Calculated properties

| formula | symmetry | case | experiment | functional | volume [Å³/atom] |
|---|---|---|---|---|---|
| rhombohedral MoCa3O6 | R-3 | - | - | r2SCANh | 13.7 |
| trigonal Ga2Zn2CaSr | P-3m1 | spin-restricted | - | r²SCAN | 22.6 |
| trigonal AcAlTeO6 | P312 | - | - | HSE06 | 13.5 |
| cubic sodium bismuth disulfide | Fd-3m | - | - | PBE | 24.4 |
| BaFeO2 | P4/mmm | - | - | r2SCAN+U | 15.8 |
| Pa2NiSbP | P63/mmc | - | - | r²SCAN | 21.2 |
| cubic TlCe3 | Pm-3m | - | volume = 31.46 Å³/atom (diffraction) | r²SCAN | 29.5 |
| rhombohedral strontium fluorotitanate | R3 | - | - | PBE0 | 16.6 |
| CuAlPN3 | Cc | - | - | r2SCANh | 10.1 |
| VCrB4 | R3m | - | - | r²SCAN | 8.1 |
| Ag2Cr3O10 | P1 | - | - | r2SCAN+U | 15.4 |
| tetragonal SnV5B2 | I4/mcm | - | - | PBE | 12.6 |